DFT results

Calculations on Ti2W2CN [I-4m2] with GGA-PBE yield a theoretical band gap of 0.00 eV.

Calculations on a two-dimensional crystal of InSbTe₃ (+2% uniaxial strain along a shortest lattice vector, other dimensions held) with GGA-PBE yield a theoretical band gap of 0.39 eV.

Calculations on Rh₂Nb [P6₄22, #181] (at 4.5 GPa) with optB88-vdW yield a theoretical band gap of 0.00 eV.

Measurements on HfSe2 (P-3m1) find a band gap of 1.1 eV. Calculations on 1T-HfSe₂ with HSE yield a theoretical band gap of 0.92 eV.

With GGA-PBEsol, we obtain for Mg₂Y [Fd-3m, #227] a theoretical band gap of 0.00 eV.

As measured, Ga0.5In0.5As (alloy, F-43m) has a band gap of 0.72 eV (polycrystal, 300 K, direct, n = 5e16 to 2.5e18 cm-3, photoconductivity). With PBE0, we obtain for GaInAs₂ [P3m1, #156] (on the lattice of InGaSb2) (remark: doubtful: the run may have ended in a false, metastable or unconverged electronic or spin state) a theoretical band gap of 0.61 eV.

With DFT-LDA, we obtain for Hf₂SeTe₃ [P3m1, #156] (on the lattice of W2SeTe3) a theoretical band gap of 0.00 eV.

Calculations on ReNb₃S₈ [R3m, #160] with PBE+D3(BJ) (remark: doubtful: the gap is so narrow that the bands may be crossed or inverted) yield a theoretical band gap of 0.12 eV.